We ran DD-PBE0+SOC on sodium indate (P6_3/mmc, No. 194) (in the unit cell of NaYO2) and found that its theoretical smallest valence-to-conduction band gap at the same k-point is 3.772 eV. Experimentally, unstrained NaInO2 (rhombohedral delafossite, R-3m) has a band gap of 3.9 eV (powder, diffuse reflectance spectroscopy).
We ran PET-OMat-S (machine-learned potential) on MnNiCaGe2 (I-4m2, No. 119) and found that its average volume per atom is 17.2 Å3/atom.
We ran DFT (LDA) on BClBrI (P2_1/m, No. 11) and found that its harmonic average of the effective mass of holes over crystal directions is 1.842 mₑ, its G_VRH is 4.00 GPa, its Hill-averaged Young's modulus is 10.65 GPa and its ν_H is 0.331.
When AlAg2Cu (I4/mmm, No. 139) is calculated with DFT-PBEsol, the formation enthalpy is -0.07 eV/atom.
When mercury selenide (C2, No. 5) is calculated with GW (G0W0@r2SCAN), the theoretical energy band gap is 1.63 eV. In the lab, HgSe (F-43m) shows a band gap of 0.0 eV (zero-gap material).
When rocksalt calcium oxide (+1.5% strain applied along the [110] axis) is calculated with DFT-HSE06, the theoretical smallest valence-to-conduction band gap at the same k-point is 5.630 eV. In the lab, unstrained CaO (NaCl structure, Fm-3m) shows a smallest direct gap of 6.88 eV (2 K, at X).
When PbLi2GeTe3Se (Cm, No. 8) is calculated with optPBE-vdW, the average volume per atom is 30.2 Å3/atom.
We ran Stillinger-Weber (force field) on HgCd2SeTe2 (Imm2, No. 44) and found that its B_0 is 46 GPa.
We ran DFT-PBEsol on Rh2BaGeAs (I4mm, No. 107) (+1.5% isotropic strain within the (001) plane) and found that its average volume per atom is 21.0 Å3/atom.
We ran DFT-r2SCAN on Sn3Zn2LiTi6 (C2/m, No. 12) and found that its B_0 is 107 GPa.
We ran DFT-HSE06 on Zn6S3Se2Te (P3m1, No. 156) and found that its average volume per atom is 22.5 Å3/atom.
We ran HSE06+BSE on ZnBa2O2Cl2 (C2/m, No. 12) and found that its exciton binding energy (lowest direct state) is 1.119 eV, its energy of the first bright exciton is 5.048 eV and its BSE refractive index at 589 nm is 1.973.
We ran DFT-HSE06 on IrSc2 (I4/mmm, No. 139) and found that its theoretical energy band gap is 0.00 eV.
When Ge7C (Amm2, No. 38) (ε_biax = +1.6% in the (001) plane, all other strains zero) is calculated with DFT-PBEsol, the electronic DOS in a window of about ±0.2 eV centered on the Fermi energy is 0.146 states/eV per atom, the E_strained − E_unstrained is 5.459 meV/atom and the mean in-plane normal stress in the tension-positive convention is 2.649 GPa.
When zincblende indium antimonide (+2.4% strain applied along the [110] axis) is calculated with PET-MAD-S 1.6 (machine-learned potential), the average volume per atom is 35.3 Å3/atom. As measured, unstrained InSb (F-43m) has a volume of 33.98 Å³/atom (diffraction).
When In4Al3N2Sb5 (R3m) is calculated with DFT (LDA), the electronic DOS in a window of about ±0.4 eV centered on the Fermi energy is 0.225 states/eV per atom.
We ran r2SCAN+D3(BJ) on Re4S3Se5 (P3m1, No. 156) (in the unit cell of W4S3Se5) and found that its net magnetic moment μ is 0.30 μB/atom.
We ran DFT-PBEsol on CaSF (C2/m) (remark: doubtful: it relaxed to a cell whose proportions differ from the given one's by over 8%) and found that its ε_s is 9.1.
When KSbO2 (C2/c) is calculated with DFT-r2SCAN, the average volume per atom is 18.8 Å3/atom.
When Mg2NiRh (P4/mmm, No. 123) is calculated with WC, the theoretical energy band gap is 0.00 eV.
When ZrTiV2Si2 (P4mm) is calculated with DFT-HSE06 (remark: without LO-TO splitting), the highest phonon wavenumber at q = 0 (without LO–TO splitting) is 413 cm⁻¹.
We ran DFT-HSE06 on chalcopyrite silver aluminum sulfide and found that its theoretical energy band gap is 3.19 eV. Experimentally, AgAlS2 (I-42d) has a band gap of 3.13 eV (chalcopyrite).
When Sn2Cu4S2TeSe3 (P1, No. 1) is calculated with DFT (LDA) (remark: doubtful: it includes the strain energy of another functional's geometry), the formation enthalpy is -0.19 eV/atom.
We ran MS0 on MoAs2 (C2/m) (started as C2) (remark: doubtful: it includes the strain energy of another functional's geometry) and found that its formation enthalpy is -0.29 eV/atom.
We ran SCAN0 on AuLiCuPSe4 (I-4) (+0.5% uniaxial strain along [001]) and found that its average volume per atom is 21.7 Å3/atom.
We ran DFT (LDA) on BiIn4 (P-3m1, No. 164) and found that its electronic DOS in a window of about ±0.2 eV centered on the Fermi energy is 0.415 states/eV per atom.
When NiAuIn4 (P4/mmm) is calculated with DFT-PBEsol, the formation enthalpy is -0.20 eV/atom.
When calcium cyanamide (P6_3/mmc, No. 194) is calculated with DFT-r2SCAN, the theoretical smallest valence-to-conduction band gap at the same k-point is 3.967 eV.
We ran optB88-vdW on 3R-tantalum disulfide (-3% strain applied along the [0001] axis) and found that its theoretical energy band gap is 0.00 eV.
When Al3Nb3Si2C4 (P-3m1, No. 164) is calculated with AM05, the average volume per atom is 12.3 Å3/atom.
We ran MACE-MPA-0 (machine-learned potential) on Cu2MgGeTe4 (I-42m, No. 121) and found that its average volume per atom is 29.5 Å3/atom.
When Pt10NbTa (C2/m, No. 12) is calculated with DFT-HSE06, the electronic DOS in a window of about ±0.4 eV centered on the Fermi energy is 0.566 states/eV per atom.